Task: estimate the r²SCAN result for Pt$_4$Cu$_3$Sb (I4/mmm) (remark: metallic, and in good metals electrons carry most of the heat).
Answer: K/μ 3.43, longitudinal speed of sound 4.25 km s⁻¹, shear sound velocity 1.95 km s⁻¹, average sound velocity 2.19 km s⁻¹, θ$_{Debye}$ 268 K and amorphous limit of the lattice thermal conductivity 0.76 W/mK

Task: estimate the r²SCAN result for Na$_4$U$_3$HfN$_8$ (R-3m).
Answer: hull distance 8 meV per atom, E$_{coh}$ 5.37 eV per atom, ρ 7.92 g/cm3 and formation energy per atom including spin-orbit coupling -1.321 eV per atom

Task: estimate the r²SCAN result for Ba$_6$Lu$_2$W$_3$O$_{18}$ (R-3m).
Answer: average volume per atom 14.6 Å³/atom
Measurements on it find a volume of 14.50 Å³/atom (diffraction).

Task: estimate the r²SCAN result for Y6RhAl2 (P-62m).
Answer: reflectivity at 450 nm 45 %, reflectivity at 550 nm 44 %, reflectivity at 633 nm 47 % and reflectivity at 650 nm 48 %

Q: What does r²SCAN+U give for Ca$_{15}$NiIr$_4$O$_{24}$ (C2)?
A: The net magnetization is 0.05 μ_B/atom.

Q: What does r²SCAN+rVV10 give for Cu2MgSiTe4 (I-42m)?
A: The VB1–VB2 splitting is 0.00 eV.

Q: What does r²SCAN give for Cu$_2$(SeO$_3$)$_2$·H$_2$O (P2$_1$/c)?
A: The hull distance is 1 meV per atom, the E$_{coh}$ is 3.73 eV per atom and the ρ is 4.29 g/cm3.

Task: estimate the r²SCAN result for CoPdPt (C2/m).
Answer: average volume per atom 13.9 Å³/atom

Q: What does r²SCAN+U shifted to the HSE06 gap give for sodium hexachlorotitanate(III) (Na$_3$TiCl$_6$) (P2$_1$/c)?
A: The refractive index at 589 nm in a direction 6° from the a axis is 1.75, the refractive index along the b axis at 589 nm is 1.76 and the n (λ = 589 nm, E nearly ⊥ ab) is 1.77.

Task: estimate the r²SCAN result for Ca2InOsO6 (P21/c).
Answer: G 75.0 GPa, Young's modulus E 196 GPa, Poisson coefficient 0.30, ρ 6.53 g/cm3, hydrostatic bulk modulus 166 GPa and universal elastic anisotropy index 0.11

Task: estimate the r²SCAN result for Y$_3$PdSi$_3$ (Imm2).
Answer: principal EFG component V$_{zz}$ at the Pd site 11.1 ×10²¹ V/m², η$_Q$(Pd) 0.47, magnitude of C$_Q$(Pd) 177 MHz and maximum palladium nuclear quadrupole resonance (NQR) frequency 51.0 MHz

Q: What does r²SCAN give for SrAg2Au10 (Fmmm)?
A: The reflectivity at 450 nm is 47 %, the reflectivity at 550 nm is 66 %, the reflectivity at 633 nm is 74 % and the reflectivity at 650 nm is 75 %.

Q: What does r²SCAN give for Hf$_2$InB$_2$ (Cmmm)?
A: The Hf 5d contribution to N(E$_F$) in states per eV per Hf atom is 0.47, the In 5s contribution to N(E$_F$) in states per eV per In atom is 0.039, the In 5p contribution to N(E$_F$) in states per eV per In atom is 0.19 and the B 2p contribution to N(E$_F$) in states per eV per B atom is 0.097.

Task: estimate the HSE06 result for Cu$_3$CrSe$_4$ (I-42m).
Answer: computed band gap in one spin channel 2.99 eV

Task: estimate the r²SCAN result for Mn$_2$Co$_2$Ni$_2$InAl (P-4m2) (remark: metallic, and in good metals electrons carry most of the heat).
Answer: K/μ 1.75, longitudinal speed of sound 5.96 km s⁻¹, shear sound velocity 3.39 km s⁻¹, average sound velocity 3.77 km s⁻¹, θ$_{Debye}$ 482 K and amorphous limit of the lattice thermal conductivity 1.3 W/mK

Task: estimate the r²SCAN+rVV10 result for Rb2PuI6 (P-1).
Answer: centre of gravity of the occupied I 5p states with respect to the top of the valence band -1.33 eV